First-principles data

## FeCo4Al5 (P4/mmm)
r2SCAN, with independent particles results
imaginary refractive index k of the film at 193 nm: 2.11
thin-film refractive index (n) at λ = 193 nm: 2.37

## Zr4C3N (R-3m)
r2SCAN, from the Fermi surface results
mean free-carrier plasma frequency ω_pl: 4.40 eV

## Ca2NiGaO5 (Ima2)
r2SCAN results
elastic shear modulus: 61 GPa
elastic modulus (E): 159 GPa

## HfTi2N (100) (Cmmm)
r2SCAN results
surface energy: 2.06 J/m2

## HfTa2C3 (Immm)
r2SCAN results
ρ_calc: 13.86 g/cc
energy relative to the most stable decomposition products: 4 meV/atom
D(E_F): 0.26 per eV per atom

## β-Li2SO4 (P21/c)
HSE06 results
volume: 11.8 Å³ per atom
experiment: volume = 11.70 Å³/atom (diffraction)

## AgPtF6 (P-1)
r2SCAN results
r2SCAN BTE mean free path Λ_50 at 50% thermal conductivity accumulation at 300 K: 8.9 nm
four-phonon scattering fraction for heat-carrying modes at 300 K from the Boltzmann transport equation with r2SCAN: 16.5 %

## LuAP (LuAlO3) (Pnma), (100) surface plane
r2SCAN results
surface energy: 1.75 J/m2

## Sc5S6 (C2/m)
r2SCAN results
300 K resistivity of 8-nm-wide square nanowires from r2SCAN, corrected for spin-orbit interaction where applicable: 42.0 uOhm cm
electron transport relaxation time τ_tr at 300 K (Drude model, r2SCAN, incl. any SOC correction): 9.5 fs
Ziman resistivity ρ_e-ph at T = 77 K (r²SCAN plus SOC correction, if any): 3.02 uOhm cm
plasma energy ħω_p calculated with r2SCAN, including any SOC shift: 4.23 eV
r2SCAN phonon-limited temperature coefficient of resistivity α at 300 K with any correction for spin-orbit coupling: 0.388 % per K
electrical resistivity anisotropy ratio (max/min): 1.47

## Pb2CdTeO6 (001) (C2/c)
r2SCAN results
surface energy: 0.76 J/m2

## scandium aluminate perovskite (Pnma)
PBEsol, with HSE06's band energies results
acoustic phonon contribution to electron resistivity (to the nearest 5%): 10 %
electron momentum relaxation time: 7 fs
μ_n from full matrix elements, maximum over axes: 6 cm2/V·s
thermopower magnitude at an electron density of 10¹⁸ cm⁻³ from the same model: 670 uV/K
conduction-band density-of-states mass from the HSE06 band structure: 6.55 m₀
electron mobility weighted by the density-of-states effective mass to the power 3/2: 61 cm2/V·s

## Mg3ZnS4 (Pmn21), temperature: 300
r2SCAN+rVV10 results
phonon thermal conductivity along the c axis at 300 K from r2SCAN Boltzmann transport calculations: 14.41 W/m-K

## Pd2AgBi (Fm-3m)
r2SCAN results
root mean square Fermi velocity: 8.43 10⁵ m/s
Drude plasma frequency for E ∥ a: 5.92 eV
ħω_p,b: 5.92 eV
c-axis plasma frequency: 5.92 eV

## strontianite (strontium carbonate)
HSE06 results
calculated minimum direct band gap: 6.46 eV

## LaCo2B2 (I4/mmm)
r2SCAN results
volume: 13.2 Å³ per atom

## K2NaTlO3 (P21/c)
r2SCAN results
net spin moment: 0.00 μ_B/atom